When In3Al2P5 (space group No. 123) is calculated with PBEsol, the theoretical band gap Eg is 0.0 eV. When In3Al2P5 (alloy, P63mc) is measured, the band gap is 2.23 eV (nanostructure, 300 K, photoluminescence).

We ran HSE06+D3 on C8H6N2S6 (space group No. 14) and found that its theoretical band gap Eg is 1.3 eV.

When Pt4Ni3PdAu4Ga4 (space group No. 107) is calculated with HSE06, the theoretical band gap Eg is 0.0 eV.

We ran HSE06 on Nb8Fe (space group No. 69) (at 8 gigapascals) and found that its theoretical band gap Eg is 0.0 eV.